Simulation summary

Calculations on Hf4CN2 [#119] with LAK yield a theoretical bandgap energy of 0.0 eV. Calculations on α-WP2 with vdW-DF-C09 yield a mean density of states in a window of roughly ±0.2 eV centred on EF of 0.264 states/eV per atom. Calculations on ZrVSiN [R3m] with DFT (LDA) yield a volume per atom of 13 Å³ per atom. With DFT (r2SCAN), we obtain for forsterite (Mg2SiO4) [Pnma] (+1.6% uniaxial strain along [100]) a length of lattice vector a of 10.32 Å, a lattice parameter b of 5.938 Å, a c of 4.736 Å, a theoretical density of 3.219 g/cm3, a mean nearest-neighbour (NN) spacing of 1.757 Å and a shortest Si–neighbor distance in the first coordination shell of 1.617 Å. As measured, Mg2SiO4 (Pnma) has a = 10.187, b = 5.977, c = 4.75 Å (298 K, diffraction, on the paper's own axes). As measured, unstrained Mg2SiO4 (forsterite (olivine type), Pnma) has a density of 3.2136 g/cm³ (298 K, X-ray density, X-ray diffraction). With DFT-PBE, we obtain for pyrite-type NiAs2 a Hill-averaged Poisson ratio of 0.291, a longitudinal acoustic velocity (polycrystalline average) of 5.172 km/s, a polycrystalline transverse sound velocity of 2.808 km/s and a ΘD (elastic) of 368.4 K. With GW (G0W0 from LDA), we obtain for Cu2O [#224] (+2.4% biaxial strain in (110), no Poisson relaxation) a theoretical bandgap energy of 1.3 eV. In the lab, unstrained Cu2O (Pn-3m) shows a band gap of 2.1 eV (direct). Calculations on GeSi3O8 [#71] (uniaxial strain ∥ [010]: -3%) with DFT-PBEsol yield a theoretical smallest valence-to-conduction band gap at the same k-point of 3.911 eV. Calculations on InTe [#12] with HSE06@PBE (remark: doubtful: the step to a band edge, which was taken from another method's bands, may not hold here) yield a theoretical bandgap energy of 0.5 eV. Experiment gives InTe (tetragonal TlSe-type, I4/mcm) a band gap of 0.4 eV (77 K, scanning tunnelling spectroscopy).